Simulation summary

PBEsol gives VSe (Cmcm) a volume of 16.8 Å^3/atom. When VSe (P63/mmc) is measured, the volume is 16.59 Å³/atom (diffraction). PET-OMAD-S (machine-learned potential) gives CdZnAsI (R3m) ((0001) in-plane biaxial strain of -1%) a volume of 30.0 Å^3/atom. PBEsol predicts that LiYS2 (R-3m) has a volume of 19.6 Å^3/atom. PET-MAD-S 1.6 (machine-learned potential) gives In3GaO6 (R3) (-1.2% uniaxial strain along [0001]) a volume of 11.8 Å^3/atom. LDA predicts that WS$_2$ (P6$_3$/mmc) ((0001) in-plane biaxial strain of -1.2%) has a volume of 16.8 Å^3/atom. When unstrained WS2 (P63/mmc) is measured, the volume is 17.68 Å³/atom (diffraction). PBEsol predicts that Ni$_3$Al$_4$ (C2/m) (uniaxially strained by -1.6% along [100]) has a volume of 13.9 Å^3/atom. PBEsol gives LuAlO$_3$ (R32) a volume of 10.8 Å^3/atom. PBEsol gives Sc$_5$Al$_2$N$_7$ (C2/m) a volume of 10.5 Å^3/atom. MACE-MPA-0 (machine-learned potential) gives CuGaW2O8 (P2) (-3% biaxial strain in the (001) plane) a volume of 11.1 Å^3/atom. PBE gives Zr$_6$MnTe$_2$ (P-62m) ((10-10) in-plane biaxial strain of -3%) a volume of 20.7 Å^3/atom. PET-OMAD-S+D3(BJ) (machine-learned potential) gives β-quartz GeO$_2$ (P6$_2$22) a volume of 16.2 Å^3/atom. In experiments on GeO2 (P42/mnm), the volume is 9.21 Å³/atom (diffraction). PBE+D3 predicts that InGa7Se4S4 (Cm) (-2% uniaxial strain along [010]) has a volume of 24.2 Å^3/atom. PET-OMat-S (machine-learned potential) gives Cu$_2$Cd$_3$P$_{10}$ (R3m) (uniaxially strained by -0.5% along [1-100]) a volume of 19.9 Å^3/atom. PET-MAD-S 1.6 (machine-learned potential) gives ordered HgTe$_{0.5}$S$_{0.5}$ (R-3m) a volume of 24.7 Å^3/atom. GFN1-xTB (tight binding) gives 3R-NbS2 (R3m) (remark: doubtful: it relaxed to a cell whose proportions differ from the given one's by over 8%) a volume of 15.9 Å^3/atom. MACE-MPA-0 (machine-learned potential) gives ordered Sr$_{0.5}$Ca$_{0.5}$TiO$_3$ (P4mm) ((001) in-plane biaxial strain of +2.4%) a volume of 12.4 Å^3/atom. PBE predicts that Ti$_2$NbVSi$_4$ (Pmmm) ((001) in-plane biaxial strain of +3%) has a volume of 15.0 Å^3/atom. LDA gives CuAu-I ordered In$_{0.5}$Ga$_{0.5}$As (P-4m2) (pressurized to 4.5 GPa) a volume of 23.4 Å^3/atom. PET-OMat-S (machine-learned potential) predicts that CoCu (P3m1) (-1% biaxial strain in the (0001) plane) has a volume of 11.2 Å^3/atom. PET-OMAD-S (machine-learned potential) gives H$_2$CdO$_2$ (Cm) (uniaxially strained by -1% along [100]) a volume of 9.8 Å^3/atom. As measured, unstrained H2CdO2 (Cm) has a volume of 9.85 Å³/atom (diffraction). PBE gives ordered Hf$_{0.4}$Zr$_{0.4}$Ti$_{0.2}$N (R-3m) ((0001) in-plane biaxial strain of +1%) a volume of 11.6 Å^3/atom. PBEsol predicts that C11b Cr$_2$Al (I4/mmm) (uniaxially strained by +2% along [110]) has a volume of 12.4 Å^3/atom. MACE-MPA-0 (machine-learned potential) gives GeSi$_2$O$_6$ (C222) (uniaxially strained by +2% along [001]) a volume of 14.9 Å^3/atom. PET-MAD-S 1.6 (machine-learned potential) predicts that GeSb$_2$Se$_4$ (I-4m2) has a volume of 26.3 Å^3/atom.